## Ge3 Si2 Sn1 (No. 119), biaxial ε∥ = +0.75%, (001) plane
GFN1-xTB (tight binding) results
lowest q = 0 optical phonon frequency ν_opt (minus sign if imaginary): 47.48 cm-1

## Co-Ni-Pt compound Co₂NiPt (No. 139)
EAM (force field) results
lowest q = 0 optical phonon frequency ν_opt (minus sign if imaginary): 147.7 cm-1

## Al1 As2 In3 P2 (No. 25)
PET-OMAD-S (machine-learned potential) results
lowest q = 0 optical phonon frequency ν_opt (minus sign if imaginary): 51.43 cm-1

## Mo1 S2 Se2 W1 (No. 187), ε = +2% along [11̄00], all other strain components zero
PBE+D3(BJ) results
lowest q = 0 optical phonon frequency ν_opt (minus sign if imaginary): 27.64 cm-1

## half-Heusler TiNiGe (No. 216)
DFT (PBEsol) results
lowest q = 0 optical phonon frequency ν_opt (minus sign if imaginary): 247.6 cm-1
mean clamped-ion dielectric constant: 21.68
zero-frequency electronic refractive index (directional average): 4.657
double refraction (ne − no): 0.000

## In3GaTeSe3 (P3m1), at 1 GPa
PET-OMat-S+D3(BJ) (machine-learned potential) results
lowest q = 0 optical phonon frequency ν_opt (minus sign if imaginary): 20.02 cm-1

## nisbite (NiSb₂), biaxial ε∥ = +1.6%, (010) plane
PET-MAD-S 1.6 (machine-learned potential) results
lowest q = 0 optical phonon frequency ν_opt (minus sign if imaginary): 80.27 cm-1

## Cd1 Hg1 S2 Se2 Sn1 (No. 5)
PET-OMAD-S (machine-learned potential) results
lowest q = 0 optical phonon frequency ν_opt (minus sign if imaginary): 40.71 cm-1

## Ge1 Si2 (No. 164), biaxial ε∥ = +1%, (0001) plane
DFT-LDA results
lowest q = 0 optical phonon frequency ν_opt (minus sign if imaginary): 74.77 cm-1

## O1-NiO2 (P-3m1), +1.5% biaxial strain in the (0001) plane, other dimensions held
PET-OMAD-S+D3(BJ) (machine-learned potential) results
lowest q = 0 optical phonon frequency ν_opt (minus sign if imaginary): 468.4 cm-1

## yttrium copper telluride YCuTe₂ (No. 156), biaxial ε∥ = -1.2%, (101̄0) plane
DFT (PBEsol) results
lowest q = 0 optical phonon frequency ν_opt (minus sign if imaginary): 71.41 cm-1

## Ba2ScVN4 (P4mm)
PET-OMAD-S (machine-learned potential) results
lowest q = 0 optical phonon frequency ν_opt (minus sign if imaginary): 93.64 cm-1

## indium gallium sulfide InGaS₂ (No. 187), ε_biax = +4.5% in the (0001) plane, all other strains zero
r2SCAN+rVV10 results
lowest q = 0 optical phonon frequency ν_opt (minus sign if imaginary): 19.56 cm-1

## S6 Se2 Sn3 Ti1 (No. 8)
MACE-MPA-0 (machine-learned potential) results
lowest q = 0 optical phonon frequency ν_opt (minus sign if imaginary): 46.86 cm-1

## As1 Ga4 N1 Sb2 (No. 160)
MACE-MPA-0 (machine-learned potential) results
lowest q = 0 optical phonon frequency ν_opt (minus sign if imaginary): 34.32 cm-1

## iridium platinum nickel germanide Ir₂PtNiGe₄ (No. 6)
PET-OMat-S (machine-learned potential) results
lowest q = 0 optical phonon frequency ν_opt (minus sign if imaginary): 71.30 cm-1

## A15 V3Si (Pm-3n), +0.5% biaxial strain in the (111) plane
DFT (PBEsol) results
lowest q = 0 optical phonon frequency ν_opt (minus sign if imaginary): 98.77 cm-1

## titanium nitride TiN, +1.5% axial strain in the [110] direction
MEAM (force field) results
lowest q = 0 optical phonon frequency ν_opt (minus sign if imaginary): 454.7 cm-1

## MgCdZnTe3 (P3m1), -0.5% biaxial strain in the (0001) plane
DFT (PBE) results
lowest q = 0 optical phonon frequency ν_opt (minus sign if imaginary): 28.76 cm-1

## Hf1 N4 Nb1 Ru1 Ti1 (No. 10)
PET-OMat-S (machine-learned potential) results
lowest q = 0 optical phonon frequency ν_opt (minus sign if imaginary): -155.5 cm-1

## Bi1 Cl1 Te1 (No. 186), biaxial ε∥ = +2%, (0001) plane
r2SCAN+rVV10 results
lowest q = 0 optical phonon frequency ν_opt (minus sign if imaginary): 20.32 cm-1

## magnesium zinc oxide MgZnO₂ (No. 156), biaxial ε∥ = +3.6%, (0001) plane
DFT (PBE) results
lowest q = 0 optical phonon frequency ν_opt (minus sign if imaginary): 145.2 cm-1
mean clamped-ion dielectric constant: 3.893
zero-frequency electronic refractive index (directional average): 1.973

## MnFeNi2 (Pmmm)
PET-OMat-S (machine-learned potential) results
remark: not the ground state; doubtful: it relaxed to a cell whose proportions differ from the given one's by over 8%
lowest q = 0 optical phonon frequency ν_opt (minus sign if imaginary): 145.4 cm-1

## Be-Ru-Pt compound Be₂RuPt (No. 123), at 6 GPa
DFT (PBE) results
remark: doubtful
lowest q = 0 optical phonon frequency ν_opt (minus sign if imaginary): 222.0 cm-1

## indium sulfide InS (No. 12), biaxial ε∥ = +3%, (010) plane
PBE+D3(BJ) results
lowest q = 0 optical phonon frequency ν_opt (minus sign if imaginary): 57.93 cm-1

## alpha-cristobalite SiO₂
DFT (PBEsol) results
lowest q = 0 optical phonon frequency ν_opt (minus sign if imaginary): 44.01 cm-1
mean clamped-ion dielectric constant: 2.252
zero-frequency electronic refractive index (directional average): 1.501
double refraction (ne − no): -0.004
lab value: electronic permittivity = 2.211 (in the basal plane), refractive index = 1.487 (low-cristobalite, at 589 nm, 298 K, synthetic, mean index, white light, immersion), size of the birefringence = 0.003 (α-cristobalite, single crystal, average value for the natural mineral)

## Hg2Ca2AsSb (P4mm)
PET-OMat-S (machine-learned potential) results
lowest q = 0 optical phonon frequency ν_opt (minus sign if imaginary): 24.69 cm-1

## lanthanum copper vanadium oxide La₂CuVO₆ (No. 123)
PET-OMat-S (machine-learned potential) results
lowest q = 0 optical phonon frequency ν_opt (minus sign if imaginary): -89.53 cm-1

## Ti-Ta-Co-Pt compound Ti₂TaCo₆Pt₃ (No. 25)
PET-OMat-S (machine-learned potential) results
lowest q = 0 optical phonon frequency ν_opt (minus sign if imaginary): 83.19 cm-1

## indium copper oxide In₃Cu₅O₄ (No. 12)
MACE-MPA-0 (machine-learned potential) results
lowest q = 0 optical phonon frequency ν_opt (minus sign if imaginary): -54.96 cm-1

## hexagonal La₂O₃, -1% axial strain in the [0001] direction
DFT (PBE) results
lowest q = 0 optical phonon frequency ν_opt (minus sign if imaginary): 99.10 cm-1
mean clamped-ion dielectric constant: 4.770
zero-frequency electronic refractive index (directional average): 2.184
double refraction (ne − no): -0.021
lab value: unstrained La2O3 (P-3m1): electronic permittivity = 4 (refractive index squared), refractive index = 1.89 (at 2000 nm)

## indium telluride InTe (No. 194), with the lattice vectors of InSe
PBE+D3(BJ) results
lowest q = 0 optical phonon frequency ν_opt (minus sign if imaginary): 18.23 cm-1